Simulation summary

When LaP3O8 (Cm) is calculated with LDA, the m_h* (harmonic average over directions) is 1.700 m₀.
We ran revPBE on Sc2AgTiN4 (P-6m2, #187) (-1.5% isotropic strain within the (0001) plane) and found that its atomic volume is 13 Å^3/atom.
We ran PBEsol on ordered Ge0.5Si0.5O2 (P2_1/c, #14) (+1% [010] uniaxial strain, lateral dimensions fixed) and found that its m_h* (harmonic average over directions) is 1.290 m₀, its strain energy is 0.886 meV/atom and its longitudinal stress in uniaxial tension (+) or compression (−) is 3.479 GPa.
When an atomically thin sheet of SnS2 (tin(IV) sulfide) is calculated with MS2, the electron affinity χ is 5.0 eV.
When B2 ZrRu (Pm-3m, #221) is calculated with PBE, the a-axis lattice constant is 3.265 angstrom, the density is 9.172 g/cm³, the average nearest-neighbour interatomic distance is 2.828 angstrom, the minimum distance from Zr to its nearest neighbors is 2.828 angstrom and the d_max from Zr to its first coordination shell is 2.828 angstrom. As measured, ZrRu (Pm-3m) has a = 3.253 Å (diffraction).
We ran r2SCAN on Zn2InFeO5 (P6_3/mmc, #194) and found that its magnetic moment is 0.6 μ_B/atom.
When ordered Ta0.5Nb0.5P (P3m1, #156) is calculated with PBE, the enthalpy of formation is -0.2 eV/atom.
When 1T-HfSe2 (P-3m1) is calculated with r2SCAN+rVV10, the atomic volume is 25 Å^3/atom.
We ran MACE-MPA-0 (machine-learned potential) on TiVO4 (Cm, #8) (-1.2% isotropic strain within the (010) plane) and found that its strain energy is 2.696 meV/atom and its mean in-plane stress σ_∥ (positive = tensile) is -2.993 GPa.
We ran PBEsol on NaBiO3 (sodium bismuthate(V)) (R3c, #161) (initial symmetry R3c) (remark: doubtful) and found that its average ε_∞ is 7.218 and its isotropically averaged refractive index n(λ → ∞) is 2.687.
We ran PBE+U on PbTi2SnO6 (Fm-3m, #225) and found that its m_h* (harmonic average over directions) is 0.426 m₀.
We ran WC on NbMnCoAl (F-43m, #216) (remark: doubtful: the gap is so narrow that the bands may be crossed or inverted) and found that its calculated band gap is 0.1 eV.
When Co6Ge2Si (P-6, #174) is calculated with PET-OMat-S (machine-learned potential), the compression modulus is 181 GPa.
When B2NP (P3m1) is calculated with PBEsol, the enthalpy of formation is -0.3 eV/atom.
When NaHF2 (R-3m) (-1.2% uniaxial strain along [0001]) is calculated with HSE06@PBE, the calculated smallest direct gap is 9.066 eV.
We ran PBE+D3(BJ) on TiSnS2Se2 (P2/m, #10) and found that its minimum distance from Sn to its nearest neighbors is 2.571 angstrom and its d_max from Sn to its first coordination shell is 2.723 angstrom.
When nitratine (NaNO3) (R-3c) (-2% biaxial strain in the (0001) plane) is calculated with PBE, the strain along the (0001) plane normal is 2.321 %.
We ran HSE06 on Mg4VN4 (P-43m) (+1.2% biaxial strain in the (110) plane) and found that its max. atomic spin moment m_s is 1.032 μB.
When CoPd2Au2Cu (Pm) is calculated with EAM (force field), the lowest q = 0 optical phonon frequency ν_opt (minus sign if imaginary) is 62.66 1/cm.
When Al3P2As (P3m1, #156) (-3.6% isotropic strain within the (0001) plane) is calculated with HSE06@PBE, the calculated band gap is 1.6 eV.
When Cr2F5 (chromium(II,III) fluoride) (C2/c, #15) (ferromagnetic) is calculated with PBE, the max. atomic spin moment m_s is 3.407 μB. Experiment gives Cr2F5 (C2/c) an ordered moment of 3.59 μB (for Cr, the larger of two sites', assigned to Cr²⁺, at 2 K, by neutron diffraction, on a powder).
When Cu2InAlO4 (P-3m1) is calculated with PBE+U, the calculated smallest direct gap is 1.693 eV.
We ran PET-OMAD-S (machine-learned potential) on PbRuP2 (R3m, #160) (external pressure of 4 GPa) and found that its atomic volume is 21 Å^3/atom.
We ran r2SCAN on InGa5As6 (P3m1, #156) (uniaxial strain ε = -3% along [0001]) and found that its strain energy is 10.25 meV/atom and its longitudinal stress in uniaxial tension (+) or compression (−) is -4.657 GPa.